Simulation summary

## trigonal In2Ga2SSe3 (space group P3m1)
HISS results
calculated largest gap near EF: 1.837 eV
calculated energy gap between occupied and unoccupied states: 1.837 eV

## Ag3PO4 (space group P-1), Si substituting for P, 1 in 4
HSE06 hybrid DFT results
calculated largest gap near EF: 1.629 eV
calculated energy gap between occupied and unoccupied states: 0.000 eV

## monoclinic Sn2O3 (tin sesquioxide) (space group C2/m), point defect V_{O} (q = 0) (site 1 of 3), 30-atom cell
optB88-vdW results
calculated largest gap near EF: 0.671 eV
calculated energy gap between occupied and unoccupied states: 0.671 eV

## pyrite-type GeN2 (space group Pa-3)
HSE06 hybrid DFT results
calculated largest gap near EF: 3.871 eV
calculated energy gap between occupied and unoccupied states: 3.871 eV

## tetragonal Al5P4Sb (space group I-4)
r2SCAN meta-GGA results
calculated largest gap near EF: 1.724 eV
calculated energy gap between occupied and unoccupied states: 1.724 eV

## orthorhombic Ga2Al3P3Sb2 (space group Imm2), point defect V_{Sb} (q = 0), 30-atom cell
TASK results
remark: doubtful
calculated largest gap near EF: 0.360 eV

## ZnGeO3 (space group Pnma), Cu substituting for Zn, 1 in 8
r²SCAN+rVV10 results
calculated largest gap near EF: 1.176 eV
calculated energy gap between occupied and unoccupied states: 1.176 eV

## rhombohedral CdNiC2O6 (space group R-3), point defect V_{Cd} (q = 0), 40-atom cell
r2SCAN meta-GGA results
calculated largest gap near EF: 2.062 eV
calculated energy gap between occupied and unoccupied states: 0.021 eV

## Al5B2N7 (space group R3m)
HSE06 hybrid DFT results
calculated largest gap near EF: 3.828 eV
calculated energy gap between occupied and unoccupied states: 3.828 eV

## monoclinic Ti3Si5C8 (space group Pm), point defect N_{C} (site 3 of 8), 1 in 16
revPBE0 results
calculated largest gap near EF: 1.536 eV
total spin moment per cell: 1 μB
largest atomic spin magnetic moment: 0.138 μB

## Cu2HgSnS4 (space group Pmn21)
HSE06 hybrid DFT results
calculated largest gap near EF: 0.903 eV
calculated energy gap between occupied and unoccupied states: 0.903 eV
expt.: Cu2HgSnS4 (I-42m): band gap = 0.9 eV (powder, diffuse reflectance)

## AgSAsO (space group P21), neutral Ag vacancy (site 2 of 2), 32-atom cell
r²SCAN-L results
calculated largest gap near EF: 1.823 eV
calculated energy gap between occupied and unoccupied states: 0.000 eV

## ecandrewsite (zinc metatitanate), point defect Rh_{Ti}, 1 in 8
DD-r²SCANH results
remark: doubtful
calculated largest gap near EF: 1.989 eV
expt.: undoped ZnTiO3 (R-3): band gap = 3.1 eV

## triclinic Cs2SnZn2Te4 (space group P-1), point defect V_{Zn} (q = 0), 27-atom cell
HSE06 hybrid DFT results
calculated largest gap near EF: 1.347 eV
calculated energy gap between occupied and unoccupied states: 0.000 eV

## monoclinic Rb2Ti6O13 (rubidium hexatitanate) (space group C2/m), point defect V_{O} (q = 0) (site 6 of 7), 42-atom cell
GW (G0W0@r²SCAN) results
calculated largest gap near EF: 2.345 eV
calculated energy gap between occupied and unoccupied states: 2.106 eV

## orthorhombic InAlS2 (space group Ima2)
HSE06 hybrid DFT results
calculated largest gap near EF: 1.753 eV
calculated energy gap between occupied and unoccupied states: 1.753 eV

## monoclinic Ag2HgSnS2Te2 (space group C2)
HSE06 hybrid DFT results
calculated largest gap near EF: 0.603 eV
calculated energy gap between occupied and unoccupied states: 0.603 eV

## monoclinic In3Ga3Al2As8 (space group Cm), point defect Be_{Al} (site 1 of 2), 1 in 6
HSE06 hybrid DFT results
calculated largest gap near EF: 0.831 eV
calculated energy gap between occupied and unoccupied states: 0.000 eV

## rhombohedral bismuth ferrite (space group R3c), point defect Rh_{Bi}, 1 in 8
r²SCAN+rVV10 results
calculated largest gap near EF: 1.517 eV
calculated energy gap between occupied and unoccupied states: 1.517 eV

## trigonal HgZn3Se4 (space group P3m1)
HSE06 hybrid DFT results
calculated largest gap near EF: 1.204 eV
calculated energy gap between occupied and unoccupied states: 1.204 eV

## CrN2 (space group P63/mmc)
HSE06 hybrid DFT results
calculated largest gap near EF: 0.753 eV
calculated energy gap between occupied and unoccupied states: 0.753 eV

## triclinic ZrBr2I2 (space group P-1), point defect V_{Zr} (q = 0), 30-atom cell
vdW-DF2 results
calculated largest gap near EF: 0.952 eV
calculated energy gap between occupied and unoccupied states: 0.952 eV

## monoclinic Sc2C3N6 (space group C2/m), point defect V_{N} (q = 0) (site 1 of 3), 33-atom cell
HLE17 results
calculated largest gap near EF: 2.239 eV
calculated energy gap between occupied and unoccupied states: 0.000 eV

## Ba2ScSbO6 (space group Fm-3m), P substituting for O, 1 in 24
r²SCAN+D3(BJ)-ATM results
calculated largest gap near EF: 2.363 eV
calculated energy gap between occupied and unoccupied states: 0.000 eV
expt.: undoped Ba2ScSbO6 (Fm-3m): band gap = 4.2 eV (powder, diffuse reflectance)